Calculated properties

Calculations on Cs₃RbIr₂Cl₂Br₁₀ (Pmm2) (at 8 GPa) with r2SCAN yield a magnetization M of 0.11 Bohr magnetons per atom.

Calculations on CaZn₂O₃ (calcium zinc oxide) (I4̄m2) with PBEsol yield a calculated VBM–CBM gap of 1.42 eV.

With r2SCAN, we obtain for Rh8Ge (I4/mmm) a DOS within ~0.2 eV of E_F of 1.437 states/eV per atom, a G_H of 95.67 GPa, a Hill Young's modulus E_H of 256.0 GPa, an elastic stiffness coefficient c11 of 427.5 GPa, an elastic stiffness coefficient c12 of 155.2 GPa and an elastic stiffness coefficient c13 of 209.7 GPa.

Calculations on RePd5Ge (P4/mmm) (on the lattice of RePd5Si) with r2SCAN yield an average nearest-neighbor distance ⟨d_NN⟩ of 2.552 Å and a mean Ge-site bond distance (CN = 8) of 2.472 Å.

With PBEsol, we obtain for TaTi₃C₄ (tantalum titanium carbide) (Pm3̄m) a volume of 10.2 Å^3/atom.

Calculations on Hg3GeO4 (P1) (+0.75% biaxial strain in the (100) plane) with rev-vdW-DF2 yield a calculated VBM–CBM gap of 1.70 eV.

Calculations on H₄MnO₂Cl₂ (C2/m) (+1.5% uniaxial strain along [001]) with r2SCAN (remark: not the ground state) yield a volume of 12.9 Å^3/atom. Experimentally, unstrained H4MnO2Cl2 (C2/m) has a volume of 13.22 Å³/atom (diffraction).

With r2SCAN, we obtain for SrGe₅Te₆ (C2/m) (on the lattice of SrSn5Te6) a m_e* of 0.20 mₑ.

Calculations on Ta7Mo (C2/m) with EAM (force field) (remark: without LO-TO splitting) yield a highest phonon wavenumber at q = 0 (without LO–TO splitting) of 191 1/cm.

Calculations on BaCaMnO₄ (barium calcium manganese oxide) (I4mm) (+1% uniaxial strain along [001]) with MACE-MPA-0 (machine-learned potential) yield a volume of 14.1 Å^3/atom.

With r2SCAN, we obtain for Pb₆CdSnSe₈ (lead cadmium tin selenide) (P2/m) a calculated VBM–CBM gap of 0.36 eV.

With r2SCAN, we obtain for Y₄H₁₁F (Cm) a density of 4.080 g/cm^3, an average nearest-neighbor distance ⟨d_NN⟩ of 2.128 Å, a cell parameter a of 14.87 Å, a cell length b of 3.663 Å, a unit-cell edge length c of 6.379 Å and a β (conventional cell) of 115.3 °.

Calculations on NaBeAs (sodium beryllium arsenide) (P6₃/mmc) (+2% biaxial strain in the (10-10) plane) with r2SCAN yield an ε_s of 11.4.

Calculations on CuPt4Ag3 (P3m1) with MACE-MPA-0 (machine-learned potential) yield an E_f of 0.02 eV/atom.

With AM05, we obtain for ZrV₃Co₄Ge₄ (zirconium vanadium cobalt germanide) (Pm) (remark: doubtful: it includes the strain energy of another functional's geometry) an E_f of -0.47 eV/atom.

Calculations on CaMgNiGa2 (P4/mmm) (at 1.5 GPa) with r2SCAN yield a volumetric change of -2.142 %.